Simulation summary

crystal, space group, case, measured, theory, remark, result
K₂TeBr₆, Fm-3m, P = 2 GPa, K2TeBr6 (Fm-3m) at ambient pressure: volume 34.47 Å³/atom (diffraction), r²SCAN, -, V/N 31.3 Å³ per atom
Ti₂SeS, Pmm2, (010) in-plane biaxial strain of +2.4%, -, LDA, -, longest center-to-vertex distance in the S coordination polyhedron 2.485 Å; relative change in the (010) interplanar spacing -1.627 %
Sr2PbZrO6, Fm-3m, -, -, r²SCAN, -, theoretical E_gap 3.16 eV
Mo₂HfN₃, P-3m1, -, -, LDA, -, V/N 10.2 Å³ per atom
MgZnSiO4, C2/m, -1% uniaxial strain along [010], -, CHGNet 0.3.0 (machine-learned potential), -, "E_strain 0.044 meV/atom; uniaxial stress (+ tensile, − compressive) -0.058 GPa"
Cd₁₆Fe₇Ti₆, Fm-3m, -, -, GGA-PBE, -, "theoretical band gap on the k-point mesh, which may exceed the true gap (0 if below 0.1 eV) 0.00 eV"
TiF₃, -, "freestanding sheet, +1% in-plane biaxial strain", -, HSEsol, doubtful: this k-mesh is coarse for a metal, E_vac − E_VBM 6.79 eV
GeSi₂N₄, Imma, (001) in-plane biaxial strain of -0.8%, -, GGA-PBE, -, a-axis length 5.578 Å; b 5.598 Å; lattice parameter c 8.014 Å; calculated density 4.906 g/cm3; mean nearest-neighbour distance 1.833 Å; shortest Si nearest-neighbour distance 1.782 Å
Mg₅CdO₆, P3m1, P = 8 GPa, -, GGA-PBE, -, theoretical E_gap 1.29 eV
In₅GaN₆, P3m1, (11-20) in-plane biaxial strain of +3%, -, GGA-PBE, -, relative change in the (11-20) interplanar spacing -2.168 %
ZnPbSSe, P3m1, "ε_[0001] = -3%, uniaxial", -, rev-vdW-DF2, -, average lateral strain 0.077 %
WSiC₂, P6₃mc, "-3% equibiaxial strain in (0001), other strain components zero", -, GGA-PBEsol, -, density of states within about 0.2 eV of the Fermi energy 0.446 states/eV per atom; E_strain 41.78 meV/atom; ⟨σ∥⟩ (tension positive) -19.07 GPa
L10 CuNi, -, -, -, GGA-PBEsol, doubtful, density of states within about 0.2 eV of the Fermi energy 1.146 states/eV per atom
GeSi2O6, C2, -, -, mBJ, -, theoretical lowest direct bandgap 7.044 eV
Cu₃In₃N₂Bi₂, P4mm, -, -, GGA-PBE, -, theoretical E_gap 0.00 eV
Tl2TeCl6, Fm-3m, "+2% uniaxial strain along [001], other dimensions held", -, LDA, -, mean nearest-neighbour distance 2.726 Å; shortest Te nearest-neighbour distance 2.518 Å; longest center-to-vertex distance in the Te coordination polyhedron 2.528 Å
In₅Sb₄As, R3m, -, -, GGA-PBEsol, -, V/N 33.4 Å³ per atom
InPdAu₂, P3m1, -, -, SevenNet-l3i5 (machine-learned potential), without LO-TO splitting, highest phonon wavenumber at q = 0 (without LO–TO splitting) 186 cm⁻¹
ZrN, P6₃/mmc, -, -, CHGNet 0.3.0 (machine-learned potential), -, lowest optical phonon frequency at Γ (imaginary shown as negative) 114.8 cm⁻¹
Sn₂SbI, P-6m2, -, -, PET-OMAD-S (machine-learned potential), -, ΔEf -0.20 eV per atom
Al₂LaGe₂, P-3m1, (0001) in-plane biaxial strain of -1.5%, -, PBE+SOC, -, density of states within about 0.2 eV of the Fermi energy 0.378 states/eV per atom
RuW, P4/mmm, -, -, GGA-PBE, -, density of states within about 0.2 eV of the Fermi energy 0.987 states/eV per atom; average band velocity magnitude at EF 5.976 10⁵ m/s
W4SSe7, Pm, -1% biaxial strain in the (001) plane, -, GFN1-xTB (tight binding), -, V/N 18.3 Å³ per atom
LiC, Immm, "+2.4% equibiaxial strain in (001), other strain components zero", -, GLLB-SC, -, theoretical lowest direct bandgap 6.051 eV